Calculated properties

HSE06 hybrid DFT gives tetragonal perovskite BaTiO3 a calculated energy gap of 3.33 eV. As measured, it has a band gap of 3.3 eV (tetragonal).

GGA-PBEsol gives PtNiSi in P63/mmc, No. 194 a calculated energy gap of 0.00 eV. Measurements on PtNiSi (P-62m) find a band gap of 0 eV (metallic, no gap).

HSE06@PBE gives Sn3GeO8 in C2/m a calculated energy gap of 2.31 eV.

GGA-PBE predicts that InGa3As2Sb2 in Cmm2, No. 35 (biaxially strained by +1% in the (001) plane) has a calculated energy gap of 0.00 eV.

PBE+D3 gives Zn4S2SeTe in P3m1 (+3% uniaxial strain along [0001]) a calculated energy gap of 0.40 eV.

HSE06@PBE gives Sb2As2Se3Te3 in Pm, No. 6 (+2.4% uniaxial deformation along [100], cell otherwise fixed) a calculated energy gap of 0.42 eV.

GGA-PBEsol gives Mg2SnSiO6 in R3 a calculated energy gap of 3.58 eV.

r2SCAN meta-GGA gives Rb2TiCl4Br2 in Imm2, No. 44 a calculated energy gap of 1.82 eV.

LDA (VWN) gives SnGe3Te4 in C2/m, No. 12 (-3.6% axial strain in the [100] direction) a calculated energy gap of 0.00 eV.

HSE06 hybrid DFT predicts that In4P2AsSb in P-4m2 has a calculated energy gap of 0.42 eV.

GGA-PBE gives CrNbO4 in I41md, No. 109 (lattice parameters set to VNbO4 values) a calculated energy gap of 0.87 eV. As measured, unstrained CrNbO4 (alloy, P42/mnm) has a band gap of 2.39 eV (UV-vis diffuse reflectance).

DFT-LDA predicts that GeBiSbTe4 in P2, No. 3 has a calculated energy gap of 0.00 eV. Experimentally, GeBiSbTe4 (trigonal, R-3m) has a band gap of 0.2 eV.

GGA-PBE predicts that Ge5SiN8 in F-43m, No. 216 (biaxially strained by -3% in the (001) plane) has a calculated energy gap of 1.71 eV.

HSE06@PBE gives Ga5AlAs6 in P3m1 (+0.8% uniaxial strain along [1-100]) a calculated energy gap of 0.90 eV.

vdW-DF-cx predicts that GeBi2Te4 in R-3m, No. 166 has a calculated energy gap of 0.52 eV. In experiments on GeBi2Te4 (R-3m), the optical gap is 0.23 eV (298 K).

GGA-PBE gives cubic ReO3 (+2% uniaxial deformation along [001], cell otherwise fixed) a calculated energy gap of 0.00 eV. Measurements on unstrained ReO3 (Pm-3m) find a band gap of 0 eV (a metal, no gap).